{"compound": "orthorhombic CoSeS", "space_group": "No. 31", "method": "DFT (r2SCAN)", "mean atomic volume [Å³/atom]": 15.9}
{"compound": "monoclinic NaCaBe2B2O6F", "space_group": "No. 9", "method": "DFT (r2SCAN)", "mean atomic volume [Å³/atom]": 10.1, "measured": "volume = 10.10 Å³/atom (293 K, diffraction)"}
{"compound": "orthorhombic IrZrAs", "space_group": "No. 62", "method": "DFT (r2SCAN)", "mean atomic volume [Å³/atom]": 16.6}
{"compound": "La4O4Se3", "space_group": "Amm2", "method": "DFT (r2SCAN)", "mean atomic volume [Å³/atom]": 21.2, "measured": "volume = 21.02 Å³/atom (298 K, diffraction)"}
{"compound": "Ba6ZrS8", "space_group": "Fm-3m", "method": "DFT (r2SCAN)", "mean atomic volume [Å³/atom]": 33.2}
{"compound": "tetragonal Nb2ZrO6", "space_group": "No. 136", "method": "DFT (r2SCAN)", "mean atomic volume [Å³/atom]": 12.2}
{"compound": "monoclinic RuNa2O3", "space_group": "No. 12", "method": "DFT (r2SCAN)", "mean atomic volume [Å³/atom]": 11.1, "measured": "RuNa2O3 (C2/c): volume = 11.30 Å³/atom (diffraction)"}
{"compound": "monoclinic SnCdCu2Te3S", "space_group": "No. 8", "method": "HSE06+D3", "mean atomic volume [Å³/atom]": 26.6}
{"compound": "Ni2MnGa", "space_group": "I4/mmm", "method": "DFT (r2SCAN)", "mean atomic volume [Å³/atom]": 12.0}
{"compound": "orthorhombic MnCrB3", "space_group": "No. 63", "method": "DFT (r2SCAN)", "mean atomic volume [Å³/atom]": 8.0}
{"compound": "wurtzite LiCl", "method": "r2SCAN+rVV10", "mean atomic volume [Å³/atom]": 20.1, "measured": "LiCl (Fm-3m): volume = 17.00 Å³/atom (diffraction)"}
{"compound": "rhombohedral Ti2PSe2", "space_group": "No. 166", "method": "r2SCAN+rVV10", "mean atomic volume [Å³/atom]": 19.1}
{"compound": "monoclinic V2NaO4", "space_group": "No. 15", "method": "r2SCAN+U", "mean atomic volume [Å³/atom]": 11.9, "measured": "volume = 11.58 Å³/atom (293 K, diffraction)"}
{"compound": "orthorhombic Pd4Ca3Si4", "space_group": "No. 71", "method": "DFT (r2SCAN)", "mean atomic volume [Å³/atom]": 19.3}
{"compound": "orthorhombic AlGd3O6", "space_group": "No. 36", "method": "DFT (r2SCAN)", "mean atomic volume [Å³/atom]": 13.6}
{"compound": "tetragonal Fe4Hf4Ge7", "space_group": "No. 139", "method": "DFT (r2SCAN)", "mean atomic volume [Å³/atom]": 15.3}